Simulation summary

tetragonal Mn2CoPtNi2Al2 (P-4m2) / r2SCAN (remark: doubtful: it relaxed to a cell whose proportions differ from the given one's by over 8%) / density of states within about 0.4 eV of the Fermi level 0.325 states/eV per atom / spin polarisation near the Fermi level 2.83 % / largest spin moment on one atom 3.717 μB
monoclinic In4Al4P6SbAs (Cm) / GFN1-xTB (tight binding) (remark: doubtful: it includes the strain energy of another functional's geometry) / energy of mixing from In2Al2P3Sb and In2Al2P3As in the R3m structure -4.728 meV/atom
monoclinic ScAgF4(010) surface (P2_1/c), 10.3 Å thick / r2SCAN / ionization energy 6.69 eV
tetragonal Pt2Ni(001) surface (I4/mmm), 5.5 Å thick / rVV10 / work function 5.72 eV
Ca2CdO3 (P-3m1), (10-10) surface, 5.9 Å film / HSE06 / ionization energy 5.52 eV
orthorhombic CrCoP (Pnma) / TM / density of states within about 0.4 eV of the Fermi level 0.872 states/eV per atom / spin polarisation near the Fermi level 40.47 % / largest spin moment on one atom 1.641 μB
TaMnCoGa (F-43m), Ru substituting for Co, 1 in 8 / HSE06 (remark: doubtful: it includes the strain energy of another functional's geometry) / substitution energy -0.38 eV
tetragonal dizirconium silicide (Zr2Si) (I4/mcm), zinc at the zirconium position (ZnZr), 1/16 substitution / PBEsol / density of states within about 0.4 eV of the Fermi level 0.653 states/eV per atom
orthorhombic germanium dioxide (GeO2) (Pna2_1), (010) surface plane, 7.2 Å thick / BEEF-vdW / ionization energy 8.21 eV
Mg4NiAu2 (R-3m), neutral Au-on-Ni antisite, 28-atom cell / PBEsol / density of states within about 0.4 eV of the Fermi level 0.339 states/eV per atom
orthorhombic Cu3AsS4 (Pmn2_1) / GW (G₀W₀@HSE06) / theoretical widest gap near the Fermi level 0.755 eV / theoretical gap between filled and empty levels 0.725 eV; vs lab value: band gap = 1.24 eV
rhombohedral VCo2Si3(11-20) surface (R3m), 7.5 Å thick / LDA / work function 4.90 eV
orthorhombic LaNi2Zn5(010) surface (Immm), 3.6 Å thick / r2SCAN / density of states within about 0.2 eV of the Fermi level 0.322 states/eV per atom
Cs2Rb2Cd4Sb3As (I4mm) / MACE-MPA-0 (machine-learned potential) / shear modulus (Hill average) 9.23 GPa / Young's modulus (Hill average) 23.53 GPa / highest zone-centre vibration of the computed cell 132.7 cm⁻¹ / energy of mixing from CsRbCd2Sb2 and CsRbCd2As2 in the P4mm structure 6.612 meV/atom / Poisson's ratio (Hill average) 0.274 / longitudinal speed of sound in a polycrystal 2.421 km/s
tetragonal MgPt5Ga (P4/mmm), neutral missing platinum atom (VPt) (12-fold site), 28-atom supercell / HSE06 / density of states within about 0.4 eV of the Fermi level 0.445 states/eV per atom
tetragonal ordered Sn0.5Si0.5C3 (I-4) / PBEsol / hole mass (harmonic mean over directions) 0.438 m_e / median energy of the optical transitions 6.562 eV
pyrite-type PbO2 (Pa-3), (110) surface, 7.6 Å film / PBEsol / surface energy 0.97 J/m²
monoclinic Ir2Ga (P2/m) / r2SCAN / lattice constant a 4.620 Å / lattice constant b 2.805 Å / lattice constant c 6.578 Å
La2IrGe, thin film exposing the (100) face, ≈11-Å-thick layer with the outermost La substituted by Y, indices in the ordered crystal's lattice basis / HSE06 / theoretical band gap 0.00 eV
ScCuB (Cmcm), neutral Sc vacancy, 30-atom cell / PBEsol / density of states within about 0.4 eV of the Fermi level 0.425 states/eV per atom
monoclinic IrAgBi2O8 (P2/m), neutral missing oxygen atom (VO) (site 2 of 3), 24-atom simulation cell, with respect to the elemental phases / vdW-DF2 / formation energy 1.14 eV
rhombohedral ordered Cs0.2Rb0.8I(11-20) surface (R-3m), 10.4 Å thick / r2SCAN / surface energy 0.18 J/m²
cubic Cr23C6 (Fm-3m), gold at the chromium position (AuCr) (4-fold site), 1/23 substitution / r2SCAN / density of states within about 0.4 eV of the Fermi level 0.799 states/eV per atom
tetragonal Fe2PtPdNi4 (P4/mmm), neutral iron-on-palladium antisite defect (FePd), 32-atom simulation cell, with respect to the elemental phases / PET-OMat-S (machine-learned potential) / formation energy 0.16 eV